Calculated properties

* PbZr$_{31}$O$_{64}$ in P$\bar{4}$2m: r²SCAN volumetric mass density 6.18 g/cm³, ΔE vs. competing phases 30 meV per atom, energy of cohesion 7.39 eV per atom
* La$_{11}$Cr$_4$ThN$_{20}$ in C2: r²SCAN magnetic moment 0.00 μB per atom
* (10$\bar{1}$0)-oriented La$_3$ZnGaSeS$_6$ surface in P6$_3$, against: water: r²SCAN+rVV10 semilocal ionization energy 5.42 eV, electron affinity at the semilocal level 3.04 eV
* Cd$_3$V$_2$O$_8$ in P4$_3$32: r²SCAN+U V/N 13.3 Å³ per atom
* Cu2CdSiS4 in Pc: r²SCAN+rVV10 V/N 18.9 Å³ per atom [expt.: Cu2CdSiS4 (Pmn21): volume 19.24 Å³/atom (diffraction)]
* HfCoSi in Pnma, (201) surface: r²SCAN WF 4.01 eV
* (1 0 0)-oriented SmScSeS$_2$ surface in Pna2$_1$: r²SCAN surface energy γ 0.76 J/m^2
* HfRu$_3$Be$_2$Al$_6$ in P6/mmm: r²SCAN G 87 GPa, tensile modulus 221 GPa